DFT results

Task: estimate the LDA result for Co2GaSn (P4/mmm).
Answer: mean carrier speed at the Fermi energy 4.315 10⁵ m/s and largest single-site spin moment (m_max) 0.746 μ_B

Q: What does PET-OMat-S+D3(BJ) (machine-learned potential) give for Ga8TeSe7 (P3m1)?
A: The volume per atom is 25.2 Å³ per atom.

Task: estimate the PET-OMAD-S (machine-learned potential) result for InGa2Sb3 (indium gallium antimonide) (#156).
Answer: elastic modulus C44 19.38 GPa

Task: estimate the r2SCAN result for HfSi5C6 (#156).
Answer: electron effective mass 1.03 m_e

Task: estimate the PBE result for RuCu intermetallic (#123).
Answer: E_form 0.38 eV per atom

Task: estimate the PBE result for BaAl4Si3 (P4/mmm).
Answer: frequency of the lowest Γ-point optical mode (negative values denote imaginary frequencies) 62.97 cm⁻¹

Q: What does LDA give for ordered W0.5Mo0.5S1.5Te0.5 (#156)?
A: The calculated direct gap E_g,dir is 1.240 eV.

Q: What does PBE give for GaPO4 (P3121) (at 15 GPa)?
A: The volume per atom is 10.6 Å³ per atom.
Measurements on GaPO4 (C2221) at ambient pressure find a volume of 13.89 Å³/atom (diffraction).

Task: estimate the PBE+U result for Li3Fe4NbO8 (lithium iron niobium oxide) (#12).
Answer: length of lattice vector a 10.40 angstrom, cell length b 6.231 angstrom, cell parameter along the c axis 6.244 angstrom and β (conventional cell) 126.1 degrees

Task: estimate the PBE+D3(BJ) result for ZrMo3S8 (zirconium molybdenum sulfide) (#25) ((010) in-plane biaxial strain of +2.4%).
Answer: longest center-to-vertex distance in the Zr coordination polyhedron 2.581 angstrom and out-of-plane strain ε_⊥ for the (010) orientation -0.850 %

Q: What does LAK give for a two-dimensional structure of VBr3 (vanadium bromide) (biaxial in-plane strain ε = +1%)?
A: The net magnetization is 0.50 μB/atom.

Task: estimate the PBE result for orthorhombic MgGeN2 (#33) ((001) in-plane biaxial strain of -0.75%) (remark: without LO-TO splitting).
Answer: maximum zone-center phonon frequency (no LO-TO splitting) 752 cm⁻¹

Task: estimate the SevenNet-0 (machine-learned potential) result for Nb3TiO8 (niobium titanium oxide) (#65).
Answer: volume per atom 11.9 Å³ per atom

Task: estimate the HSEsol result for LiNiPO4 (Pnma) (remark: not the ground state).
Answer: largest single-site spin moment (m_max) 1.746 μ_B
Experiment gives it an ordered moment of 2.2 μB (olivine, for Ni).

Task: estimate the RPBE result for a two-dimensional structure of HfS2 (hafnium sulfide) (-1% uniaxial strain along the shortest lattice vector).
Answer: ionization potential 6.36 eV

Q: What does PBE give for hcp Mn (#194)?
A: The density of states within about 0.2 eV of the Fermi energy is 1.452 states/eV per atom and the mean carrier speed at the Fermi energy is 2.993 10⁵ m/s.

Q: What does LDA give for Zr2MoN3 (zirconium molybdenum nitride) (#164) ((0001) in-plane biaxial strain of +2%)?
A: The density of states within about 0.2 eV of the Fermi energy is 0.567 states/eV per atom.

Task: estimate the r2SCAN result for a two-dimensional structure of NbSe2 (niobium selenide) (biaxial in-plane strain ε = -2.4%).
Answer: frequency of the lowest Γ-point optical mode (negative values denote imaginary frequencies) 133.8 cm⁻¹

Q: What does PBEsol give for Mo3Ni2Al4 (C222)?
A: The volume per atom is 14.0 Å³ per atom.

Task: estimate the r2SCAN result for α-SnCN2H5I3 (Amm2) (+3% uniaxial strain along [010]).
Answer: longest center-to-vertex distance in the Sn coordination polyhedron 3.856 angstrom and average strain perpendicular to the loading direction -0.013 %

Task: estimate the PBE result for BAl2N3 (#156).
Answer: calculated E_g 3.11 eV

Q: What does r2SCAN give for K3Cd2Cl7 (potassium cadmium chloride) (#139)?
A: The electron effective mass is 0.46 m_e.

Q: What does PBEsol give for ordered Cs0.25Rb0.75H (#221)?
A: The volume per atom is 27.4 Å³ per atom.

Q: What does HSE06 give for ordered Zn0.25Cd0.75O (#215)?
A: The calculated E_g is 1.21 eV.
Experiment gives Zn0.25Cd0.75O (alloy, Fm-3m) an optical gap of 2.8 eV.

Task: estimate the PBEsol result for MnFeNi intermetallic (#107) ((001) in-plane biaxial strain of -1.5%) (remark: doubtful: the cells may be in different spin or electronic states, so their differences needn't come from the stated change).
Answer: net magnetization 0.21 μB/atom

Task: estimate the optB88-vdW result for Zr2SSe3 (P-3m1) (P-3m1 order with 12% unlike pairs) (remark: doubtful: it includes the strain energy of another functional's geometry).
Answer: total-energy difference E − E(ordered P3m1) 0.167 meV atom⁻¹

Q: What does PBEsol give for FePb2TaO6 (iron lead tantalum oxide) (#225)?
A: The length of lattice vector a is 7.986 angstrom, the crystallographic density D_x is 9.744 g/cm³ and the mean distance to the closest neighbouring atom is 2.154 angstrom.

Task: estimate the PBE result for DyCo4Al8 (I4/mmm).
Answer: E_form -0.51 eV per atom

Q: What does LDA give for MnLaYO4 (manganese lanthanum yttrium oxide) (#107)?
A: The density of states within about 0.2 eV of the Fermi energy is 0.345 states/eV per atom, the spin polarization near E_F is -55.13 % and the largest single-site spin moment (m_max) is 3.583 μ_B.

Q: What does r2SCAN+rVV10 give for Cd2ZnO3 (cadmium zinc oxide) (#44)?
A: The E_form is -1.33 eV per atom.

Task: estimate the LAK result for Pt4GeSi (P-6) (remark: doubtful: it includes the strain energy of another functional's geometry).
Answer: E_form -0.47 eV per atom

Q: What does PBE give for Fe2CuNi5 (Pmmm) (+1% biaxial strain in the (001) plane)?
A: The length of lattice vector a is 3.542 angstrom, the cell length b is 3.616 angstrom, the cell parameter along the c axis is 7.098 angstrom, the crystallographic density D_x is 8.560 g/cm³, the mean distance to the closest neighbouring atom is 2.497 angstrom and the minimum distance from Cu to its nearest neighbors is 2.522 angstrom.